First-principles data

Ti<sub>2</sub>W<sub>3</sub> intermetallic (space group C2/m) by AM05 → mean atomic volume 15.7 Å3/atom
ordered MgGa<sub>0.5</sub>Al<sub>1.5</sub>O<sub>4</sub> (space group C2/m), under biaxial strain of -1.6% in the (100) plane by MACE-MPA-0 (machine-learned potential) → mean atomic volume 9.7 Å3/atom
titanium vanadium carbide Ti<sub>2</sub>VC<sub>3</sub> (space group I4/mmm) by DFT (PBEsol) → mean atomic volume 9.5 Å3/atom
Sn<sub>5</sub>Ge<sub>3</sub>Si<sub>4</sub> (space group P3m1), uniaxially strained by -1.5% along [1-100] by DFT (PBEsol) → mean atomic volume 26.2 Å3/atom
tetragonal caesium superoxide, under 1 GPa pressure by PET-OMAD-S (machine-learned potential) → mean atomic volume 21.3 Å3/atom [experiment: CsO2 (I4/mmm) at ambient pressure: volume 24.55 Å³/atom (diffraction)]
vanadium tantalum oxide VTaO<sub>4</sub> (space group I4<sub>1</sub>md) by DFT (PBE) → mean atomic volume 11.2 Å3/atom
ordered Ba<sub>0.5</sub>Sr<sub>0.5</sub>Zr<sub>0.5</sub>Ti<sub>0.5</sub>O<sub>3</sub> (space group Pmm2), under biaxial strain of +4.5% in the (001) plane by DFT (r2SCAN) → mean atomic volume 14.4 Å3/atom
Ga<sub>7</sub>P<sub>4</sub>Sb<sub>3</sub> (space group Cm), Cm-type order, 33% pairs of dissimilar atoms by PET-OMAD-S+D3(BJ) (machine-learned potential) → mean atomic volume 22.6 Å3/atom
alpha-NaS (space group P-62m), at 2 GPa by DFT (PBE) → mean atomic volume 21.4 Å3/atom [experiment: NaS (R-3m) at ambient pressure: volume 26.23 Å³/atom (diffraction)]
ordered CdSe<sub>0.75</sub>Te<sub>0.25</sub> (space group P3m1) by DFT (PBEsol) → mean atomic volume 29.4 Å3/atom
ordered CdS<sub>0.5</sub>Se<sub>0.5</sub> (space group I2<sub>1</sub>2<sub>1</sub>2<sub>1</sub>) by PET-OMat-S (machine-learned potential) → mean atomic volume 28.0 Å3/atom
MoSSe (space group P6<sub>3</sub>mc) by DFT (LDA) → mean atomic volume 18.1 Å3/atom
W5Mo (space group Cmmm), -3% uniaxial strain along [100] by DFT (PBE) → mean atomic volume 15.9 Å3/atom
zirconium tantalum titanium silicide ZrTaTi<sub>2</sub>Si<sub>4</sub> (space group Pmmm) by DFT (PBEsol) → mean atomic volume 15.4 Å3/atom
CuSbTe<sub>2</sub> (copper antimony ditelluride) (space group R3m), under 4 GPa pressure by WC (remark: doubtful: it relaxed to a cell whose proportions differ from the given one's by over 8%) → mean atomic volume 23.5 Å3/atom
hafnium tungsten titanium silicide HfWTi<sub>2</sub>Si<sub>4</sub> (space group Pm), uniaxially strained by -0.8% along [100] by PET-MAD-S 1.6 (machine-learned potential) → mean atomic volume 14.9 Å3/atom